First-principles data

Formula, Space group, System, Method, Average volume per atom [Å³ per atom], experiment
SSe5Sn3, R3, (0001)-plane biaxial strain: +0.75%, PBE+D3, 26.9, -
low quartz (silica), -, (0001)-plane biaxial strain: -1%, PBE, 13.2, unstrained SiO2 (P3221): volume = 12.56 Å³/atom (diffraction)